crystal, symmetry, system, functional, remark, result, lab value
Ba2CoMoO6, "Fm-3m, #225", -, DFT-r2SCAN, -, net magnetic moment μ 0.30 Bohr magnetons per atom, -
Sc3InAlN5, R3m, at 4 GPa, rev-vdW-DF2, -, hole eff. mass (directional harmonic avg.) 0.603 m_0, -
SrAg2SnS3Se, "P1, #1", -, evGW0@r²SCAN, -, calculated VBM–CBM gap 1.09 eV, -
Ac2O3, "P-3m1, #164", -3% biaxial strain in the (0001) plane, DFT-HSE06, -, volume 17.7 A^3/atom, unstrained Ac2O3 (P-3m1): volume 18.16 Å³/atom (diffraction)
SrIrRhO6, "P-31c, #163", -, DFT-PBEsol, -, net magnetic moment μ 0.20 Bohr magnetons per atom, -
Sn5Se4Te, "Immm, #71", -, vdW-DF2, -, volume 32.9 A^3/atom, -
Nb3Te5, P1, -, DFT-r2SCAN, -, mass per unit volume 7.341 g/cm³; average nearest-neighbor distance 2.762 angstrom; lattice constant a 6.550 angstrom; cell length b 8.007 angstrom; c-axis length 8.868 angstrom; first-shell ⟨d⟩ at the Te site 2.806 angstrom, -
Cs4RbAuO2Se, P4/mmm, -, DFT-r2SCAN, -, electron effective mass 0.91 m_0, -
MgZr4Co5, P4/mmm, on the lattice of MgTi4Co5, DFT-r2SCAN, doubtful, N(E) within ~0.2 eV of E_F 0.842 states/eV per atom, -
CaTl2Bi2, "P6_3/mmc, #194", -, DFT-HSE06, without LO-TO splitting, ω_max(Γ) 149 1/cm, -
open-framework Si (Si24), -, +0.8% uniaxial strain along [001], modified Tersoff (force field), -, volume 22.0 A^3/atom, "unstrained Si (Fd-3m): volume 20.02 Å³/atom (298 K, diffraction)"
CdMgSe2, "Cmc2_1, #36", -, DFT-PBEsol, -, volume 25.3 A^3/atom, -
Nb, -, -1.6% biaxial strain in the (110) plane, DFT-PBEsol, -, 589 nm reflectivity 57.14 %; optical extinction coefficient at a wavelength of 589 nm 3.445; n(193 nm) 0.762; optical extinction coefficient at a wavelength of 193 nm 2.795, "unstrained Nb (Im-3m): refractive index 2.26 (at 472 nm, bulk sample)"
Cd4Hg3S6Se, "R3m, #160", -, PET-MAD-S 1.6 (machine-learned potential), -, elastic stiffness c44 11.57 GPa; ν (Hill average) 0.390; isotropic aggregate V_P 3.521 km/s; polycrystalline transverse sound velocity 1.498 km/s; θ_D from elastic constants 169.8 K, -
Mg2TiO4, Imma, at 16 GPa, DFT-r2SCAN, -, volume 9.8 A^3/atom, -
Pd2In, Pnma, -, DFT-r2SCAN, -, volume 16.6 A^3/atom, -
Ta4Ti5, "I4/mmm, #139", -, DFT-PBEsol, without LO-TO splitting, ω_max(Γ) 209 1/cm, -
Ba2AlGaSn2H2, "P3m1, #156", -, DFT-r2SCAN, -, calculated minimum direct band gap 0.728 eV, -
Zr4HfAlN6, C2/m, -, PET-OMAD-S (machine-learned potential), -, volume 12.6 A^3/atom, -
GaAl5P6, "P31m, #157", +1% uniaxial strain along [11-20], HSE06@PBE, -, calculated VBM–CBM gap 2.43 eV, -
IrNiSi, "P4/nmm, #129", -, DFT (LDA), -, volume 12.0 A^3/atom, -
KPbGeO3F, "P-6m2, #187", -, AM05, doubtful: it includes the strain energy of another functional's geometry, heat of formation -1.53 eV/atom, -
MgCd2Zn2O5, "I-4m2, #119", -, MACE-MPA-0 (machine-learned potential), -, bulk modulus B 106 GPa, -
ZrIr2SiGe, "I4mm, #107", -, DFT (LDA), -, N(E) within ~0.4 eV of E_F 0.370 states/eV per atom, -